DFT results

Calculations on In₅BN₆ (P3m1, trigonal) with DFT-HSE06 yield a calculated minimum direct band gap of 0.776 eV.
Calculations on Mg₂CaHgO₄ (R3m, rhombohedral) (at a pressure of 10 GPa) with DFT-HSE06 yield a calculated minimum direct band gap of 2.955 eV.
Calculations on Cs₃ZnBr₅ (I4/mcm, tetragonal) with DFT-HSE06 yield a calculated minimum direct band gap of 5.003 eV.
Calculations on BaSn₃O₄ (Cm, monoclinic) (at a pressure of 2 GPa) with rev-vdW-DF2 yield a calculated minimum direct band gap of 0.889 eV.
Calculations on Ta₂NbSbO₁₀ (Pm, monoclinic) with HSE06@PBE yield a calculated minimum direct band gap of 3.359 eV.
With HSE06@PBE, we obtain for HfZr3S7Se (P3m1) (at 4.5 GPa) a calculated minimum direct band gap of 2.028 eV.
Calculations on CdS (F-43m) (on the lattice of CdSe) with GW (G0W0@PBE) yield a calculated minimum direct band gap of 1.476 eV. As measured, unstrained CdS (sphalerite, F-43m) has a band gap of 2.4 eV.
Calculations on beta-NaFeO2-type zinc germanium nitride with DFT-PBE yield a calculated minimum direct band gap of 1.677 eV. Experiment gives ZnGeN2 (Pna21) a band gap of 3.3 eV (orthorhombic).
With mBJ, we obtain for Sn₃Si₂GeSe₁₂ (P1, triclinic) a calculated minimum direct band gap of 1.496 eV.
With RPBE, we obtain for Ga₂AlN₃ (P3m1, trigonal) (at a pressure of 8 GPa) a calculated minimum direct band gap of 2.777 eV. Experimentally, Ga2AlN3 (alloy, P63mc) has a band gap of 4.09 eV (film, photoluminescence peak).
Calculations on PbHg₅Se₆ (P3m1, trigonal) with HSE06+D3(BJ) yield a calculated minimum direct band gap of 0.436 eV.
With r²SCAN+rVV10, we obtain for Ge8SSe7 (Pm) a calculated minimum direct band gap of 1.106 eV.
With HSE06@PBE, we obtain for BaAl₂HfO₆ (R32, rhombohedral) a calculated minimum direct band gap of 5.094 eV.
Calculations on Sn₃S₂Se (C2/m, monoclinic) (under uniaxial strain of -2% in the [001] direction) with HSE06@PBE yield a calculated minimum direct band gap of 0.456 eV.
With HSE06@PBE, we obtain for NaBaLaTeO₆ (F4̄3m, cubic) a calculated minimum direct band gap of 5.461 eV.
Calculations on Al₃As₂Sb (P3m1, trigonal) ((112̄0) in-plane biaxial strain of -4.5%) with PBE0@PBE yield a calculated minimum direct band gap of 1.835 eV.